- trigonal Y3Ag2Al (#164), (10-10) slab, 13.1 Å thick layer: r²SCAN+SOC calculated band-gap energy 0.00 eV
- Au8CuIn2 (Immm), (001) surface, 17.7 Å film: HISS calculated band-gap energy 0.00 eV
- Au8AgZn6 (R-3), (10-11) surface, 11.9 Å film: HSE06 calculated band-gap energy 0.00 eV
- trigonal Co3AgCu2 (#156), (11-20) slab, 3.8 Å thick layer: optB88-vdW calculated band-gap energy 0.00 eV
- Co2Pt (C2/m), (100) surface, 15.4 Å film: HSEsol calculated band-gap energy 0.00 eV
- hexagonal lanthanum fluoride selenide (LaSeF) (#194), (11-20) slab, 6.3 Å thick layer: HSE06 calculated band-gap energy 2.82 eV [expt.: bulk LaSeF (P63/mmc): band gap = 2.81 eV (powder, diffuse reflectance)]
- rhombohedral BaAu3Si (#160), (11-20) slab, 10.1 Å thick layer: HSE03 calculated band-gap energy 0.00 eV
- RhPt2Bi4, (001) film, about 12 Å thick (on the ordered crystal's own axes), with As for the outermost Bi: HISS+SOC calculated band-gap energy 0.00 eV
- tetragonal Rh4Ni (#139), (101) slab, 7.9 Å thick layer: r2SCAN calculated band-gap energy 0.00 eV
- rhombohedral SrTiSb2 (#166): HSEsol calculated band-gap energy 0.00 eV
- MgTaGe, (001)-oriented film, approximately 14 Å thick, indexed in the ordered unit cell, with Al on the outermost Mg sites: HSE06 calculated band-gap energy 0.00 eV
- monoclinic Mg2Cd4Se5Te (#8): MS0 calculated band-gap energy 1.38 eV
- tetragonal Cu3NiAl4 (#123): HSE06 calculated band-gap energy 0.00 eV
- monoclinic Mg5HfAu6 (#12), (100) slab, 7.0 Å thick layer: r2SCAN calculated band-gap energy 0.00 eV
- BiInO3 (Pnma), (001) surface, 11.2 Å film: LDA calculated band-gap energy 2.24 eV
- monoclinic MoVS3Se (#6): HISS calculated band-gap energy 0.00 eV
- hexagonal MgPbSSe (#187), (11-20) slab, 10.0 Å thick layer: HISS calculated band-gap energy 1.90 eV
- TiRu4Si3 (Pmmm): HSEsol calculated band-gap energy 0.00 eV
- orthorhombic CsRbTe3 (#36): TPSSh calculated band-gap energy 1.22 eV
- triclinic KCN6O2 (#2), (010) slab, 12.1 Å thick layer: HSE06 calculated band-gap energy 4.61 eV
- tetragonal NaTaN2 (#122): PBEsol calculated band-gap energy 2.67 eV
- Ti3MoPt (Cmcm), (110) surface, 8.5 Å film: HSE06 calculated band-gap energy 0.00 eV
- trigonal Y2ScN3 (#164), (11-20) slab, 5.0 Å thick layer: r2SCAN calculated band-gap energy 0.17 eV
- monoclinic FeRhS4 (#14), (001) slab, 11.0 Å thick layer: PBEsol calculated band-gap energy 0.00 eV